Calculated properties

formula	symmetry	case	method	result	observed
manganese mononitride (MnN)	I4/mmm, No. 139	-	DFT-r2SCAN	maximum local magnetic moment 3.44 μB; magnetic polarization J 0.00 T; magnitude of the spin polarization at the Fermi level 0.00 %; energy change from FM to the most stable non-FM ordering -168 meV per magnetic atom	MnN (theta-MnN, tetragonally distorted NaCl type, I4/mmm): ordered moment = 3.3 μB (for Mn, 300 K, neutron powder diffraction)
In4Ga3O9(AsO4)	R-3, No. 148	-	r2SCAN+rVV10	crystal density 6.37 g/cm^3; energy relative to competing phases 107 meV per atom; cohesive energy Ec 4.67 eV per atom	-
BaY2SiO3N2	I4cm, No. 108	-	an estimate of Ce³⁺'s light (PBEsol ΔSCF and a learned potential's force constants, scaled to measurement)	estimated Ce³⁺ 5d–4f photoluminescence (PL) energy 2.13 eV	-
Cu3O2(O2)	P-1	(102) surface	r2SCAN+U+rVV10	IP 6.10 eV	-
Lu4BiSb3	Pm-3m	-	DFT-r2SCAN	magnetization M 0.00 Bohr magnetons per atom	-
GeAs2O7	Pnn2, No. 34	-	r2SCAN+rVV10	electron effective mass for density of states calculations 0.41 mₑ; hole density-of-states effective mass 13.87 mₑ; closest approach in energy of the next band to the lowest conduction band in the vicinity of the CBM 1.59 eV; lightest principal electron mass 0.39 mₑ; m*e along the heaviest axis 0.46 mₑ; splitting between the spin-up and spin-down conduction band minima 0.00 eV	-
Mn9Cu2Al5(114) slab	P4mm, No. 99	-	DFT-r2SCAN	surface energy per unit area 1.55 J/m2	-
TmPt9Sb2	P-3m1, No. 164	-	DFT-r2SCAN	ΔEf -0.48 eV per atom	-
Li2CuSiS4	Pmn21, No. 31	-	DFT-r2SCAN	maximum local magnetic moment 0.39 μB; magnetic polarization J 0.00 T; energy change from FM to the most stable non-FM ordering -2 meV per magnetic atom	-
La4HfIr3O14	R-3m	(0001) surface	DFT-r2SCAN	surface energy per unit area 1.18 J/m2	-
GeSb4Se4	P-3m1, No. 164	-	r2SCAN+D4	crystal elongation from the Wulff construction 1; equilibrium morphology flatness 2.74; Wulff area fraction of the main facet family 58 %; area-weighted mean surface energy from the Wulff construction 0.28 J/m2; energy of formation for a particle 5 nanometres in size -0.097 eV per atom	-
ScPdSn	F-43m, No. 216	-	DFT-PBEsol	crystal density 7.10 g/cm^3; energy relative to competing phases 63 meV per atom; D(EF) 0.99 per eV per atom	-
CsCuHg2Si2Te6	P-1	-	r2SCAN+rVV10	average volume per atom 35.3 Å³ per atom	-
Hg6Ta3Pd2S6	P321, No. 150	-	DFT-r2SCAN	average volume per atom 20.4 Å³ per atom	-
W9PbAs2	P4/mmm, No. 123	-	DFT-r2SCAN	area-weighted mean surface energy from the Wulff construction 0.76 J/m2; Wulff area fraction of the main facet family 76 %; equilibrium morphology flatness 6.53; crystal elongation from the Wulff construction 1; sphericity of the equilibrium crystal shape 0.55; energy of formation for a particle 5 nanometres in size 0.231 eV per atom	-
Ru7PtB16	Imm2	-	DFT-r2SCAN	shear modulus μ 148 GPa; modulus of elasticity 380 GPa	-
Ca2FeAlO6	P21/c	-	r2SCAN+U	magnetization M 0.00 Bohr magnetons per atom	-
Re2MnB6	Cmcm, No. 63	-	DFT-r2SCAN	magnetization M 0.00 Bohr magnetons per atom	-
Sr3HfGe2O9(10-10) slab	P-3m1, No. 164	-	DFT-r2SCAN	surface energy per unit area 0.96 J/m2	-
BaLa3S4	P63/mmc	-	r2SCAN+rVV10	K0 74 GPa	-
DyZnAsO	P4/nmm, No. 129	-	DFT-HSE06	average volume per atom 17.2 Å³ per atom	-
Mg7Be16N15	C2/m, No. 12	-	SCAN	ΔEf -1.19 eV per atom	-
GaBAs2	I-42d, No. 122	-	DFT-r2SCAN	shear modulus μ 78 GPa; modulus of elasticity 185 GPa	-
niobium nitride (NbN)	P-62m, No. 189	-	DFT-PBEsol	magnetization M 0.00 Bohr magnetons per atom	-